DFT results

In experiments on BAs (F-43m), the bulk modulus is 148 GPa (zinc blende). At the r²SCAN+U+rVV10 level, zinc-blende BAs shows a bulk modulus K of 143 GPa.
In experiments on P (P-1), the volume is 26.47 Å³/atom (158 K, diffraction). According to r²SCAN+rVV10, white P (space group P-1) has a volume of 26 Å^3/atom.
When Gd3GaO6 (Cmc21) is measured, the thermal conductivity is 3.2 W/(m K) (polycrystal, 98% dense, 295 K, laser flash). At the Boltzmann equation in r²SCAN level, Gd3GaO6 (space group R-3) (temperature: 300) (remark: without scattering by spins) shows an isotropic average of the lattice thermal conductivity at 300 K at the r2SCAN level of 6.2 W/(m K), a smallest eigenvalue of the κ_L tensor at 300 K (r2SCAN-BTE) of 5.62 W/(m K) and an anisotropy factor κ_lat(max)/κ_lat(min) at T = 300 K from the BTE with the r2SCAN meta-GGA of 1.17.
At the r2SCAN meta-GGA level, the (12-30) face of Sm3WO6Cl3 (space group P6_3/m) shows an E_surf of 0.6 J m⁻².
At the r2SCAN meta-GGA level, the (010) face of Cu2ZnSiSe2S2 (space group P1) shows an E_surf of 0.5 J m⁻².
According to r2SCAN meta-GGA, Na4MgSi2Se6 (space group C2) has a max. principal κ_L (300 K, BTE, r2SCAN) of 1.35 W/(m K).
At the r²SCAN+U level, Rb2Tl2V2O7 (space group P-3m1) shows a net spin moment of 0.0 μ_B/atom.
According to HSE06 hybrid DFT, K2PtC2 (space group P-3m1) has a calculated smallest direct gap of 1.69 eV.
According to r2SCAN meta-GGA, Ti2Mo4Si5 (space group Ibam) has a bulk modulus K of 212 GPa.
At the r2SCAN meta-GGA level, GaS2 (space group P-1) shows an enthalpy of formation of -0.6 eV atom⁻¹.
According to r2SCAN meta-GGA, Mg2ZrSn (space group Fm-3m) has an a* − b* of -6.4.
At the Boltzmann equation in r²SCAN+rVV10 level, Ca3PbSe4 (space group Pmmm) shows an off-diagonal fraction κ_OD/κ_L at 300 K (BTE, r2SCAN) of 3.37 %, an anisotropy factor κ_lat(max)/κ_lat(min) at T = 300 K from the BTE with the r2SCAN meta-GGA of 1.55, a smallest eigenvalue of the κ_L tensor at 300 K (r2SCAN-BTE) of 3.98 W/(m K), a ⟨Γ/ω⟩ (phonon BTE, r2SCAN, 300 K) of 1.59 % and a r2SCAN BTE lattice thermal conductivity at 300 K, averaged over x, y and z of 4.88 W/(m K).
According to r²SCAN+D4, TiTeSe (space group P3m1) has a hyperbolic bandwidth of 0.06 eV, a C* of 4, a L* of 65, a CIELAB red–green component of -3, a b* value of 3 and a minimum ħω_p over polarizations of 0.66 eV.
At the an optimally tuned hybrid with spin-orbit coupling level, CsSb2F7 (space group C2/c) shows a calculated E_g of 7.5 eV.
According to Meep, on r²SCAN with the gap of HSE06, NaNbO3 (space group Pnma) has a metalens zone efficiency at 532 nm of 48.9 %.
At the PBEsol, from the optical spectrum level, Li2PdGe (space group F-43m) (wavelength: 633, thickness: 10) shows an ω_p,intra of 7.36 eV.
According to r2SCAN meta-GGA, the (001) face of Sr2La2MgTi3O12 (space group P1) has an E_surf of 1.3 J m⁻².
At the r2SCAN meta-GGA level, Mo3S4 (space group R-3) shows a modulus of rigidity (G) of 28 GPa and a Young's modulus of 75 GPa.
According to r2SCAN meta-GGA, the (100) face of As2S5 (space group P2_1/c) has an E_surf of 0.0 J m⁻².
According to a Pourbaix diagram (r²SCAN, with tabulated energies of ions and oxides), Ti6Ni7 (space group I4/mmm) (pH: 7) has an energy above the Pourbaix hull at pH = 7 and E = 1.23 V of 5.22 eV atom⁻¹, a mole fraction of constituent elements other than O and H leached or evolved as gas at 1.23 V, pH 7 of 54 % and a volume ratio of oxygen-containing solid products to the parent phase at pH 7 and 1.23 V of 1.1.
At the r2SCAN meta-GGA level, Sr2Y2O5 (space group Pbam) shows a κ_lat along the a axis at 300 K from the phonon Boltzmann equation in r2SCAN of 2.08 W/(m K), a lattice thermal conductivity along the b axis at 300 K (BTE, r2SCAN) of 2.93 W/(m K), a lattice thermal conductivity along [001] at 300 K obtained by solving the BTE with r2SCAN force constants of 2.69 W/(m K), a Λ_50 at 300 K (phonon BTE, r2SCAN) of 11.7 nm, a mean κ_lat at 300 K with no phonon–isotope scattering (r2SCAN phonon BTE) of 2.57 W/(m K) and a fractional four-phonon contribution to the inverse lifetime of heat-carrying phonons at 300 K from Boltzmann transport theory at the r2SCAN level of 9.8 %.
Experiment gives Ag2In2GeS6 (Cc) an optical gap of 1.96 eV (single crystal, 300 K). According to r2SCAN meta-GGA, Ag2In2GeS6 (space group Cc) has a calculated E_g of 1.4 eV.
According to HSEsol, Nd3Cu3Sb4 (space group I-43d) (remark: 4f levels left out) has a calculated smallest direct gap of 0.55 eV.
According to r2SCAN meta-GGA, SmCuIn2 (space group Cmcm) (remark: 4f moments left out) has a net spin moment of 0.0 μ_B/atom.
Experiment gives MgSiO3 (enstatite, Pbca) a band gap of 8.8 eV (300 K, normal-incidence specular reflectance). According to HSE06 hybrid DFT, protoenstatite (MgSiO3) has a calculated smallest direct gap of 6.63 eV.
At the r2SCAN meta-GGA level, LuB2C2 (space group P4/mbm) shows a bulk modulus K of 193 GPa.
According to r2SCAN meta-GGA, Sr3LaNb3O12 (space group R3) has a volume of 13 Å^3/atom.
At the DD-RSH-CAM with spin-orbit coupling level, Ba3Al3N5 (space group P-1) shows a calculated E_g of 3.3 eV.
According to r2SCAN meta-GGA, ordered ZrGe0.5Si1.5 (space group C222_1) has a TDDFT absorption depth at 30.4 nm of 16.3 nm, a TDDFT absorption depth at 58.4 nm of 82.1 nm, a TD-DFT reflectivity R at λ = 30.4 nm of 1.13 % and a TD-DFT reflectivity R at λ = 58.4 nm of 7.3 %.
At the r²SCAN+U level, BaNi2Sc8O15 (space group Cmc2_1) shows a volume of 12 Å^3/atom.
At the r²SCANh level, Ti3GeO8 (space group Cmmm) shows a calculated smallest direct gap of 2.88 eV, a density of 4.74 g/cm3 and an energy above the lowest-energy combination of other phases of 34 meV atom⁻¹.
According to r²SCAN+U, BiCrO3 (space group Pnma) (remark: without scattering by spins) has an a-axis lattice thermal conductivity κ_lat at 300 K (r2SCAN+U, phonon BTE) of 2.00 W/(m K), a lattice contribution to the thermal conductivity along b at 300 K (Peierls–Boltzmann equation, r2SCAN with a Hubbard U correction) of 1.83 W/(m K), a r²SCAN+U Boltzmann transport lattice thermal conductivity κ_lat along [001] at 300 K of 1.76 W/(m K), a lattice thermal conductivity along the most conductive direction at 300 K (BTE, r2SCAN+U) of 2.00 W/(m K) and an orientation-averaged κ_ph at 300 K with all elements monoisotopic (Boltzmann transport, r2SCAN with a Hubbard U correction) of 1.87 W/(m K).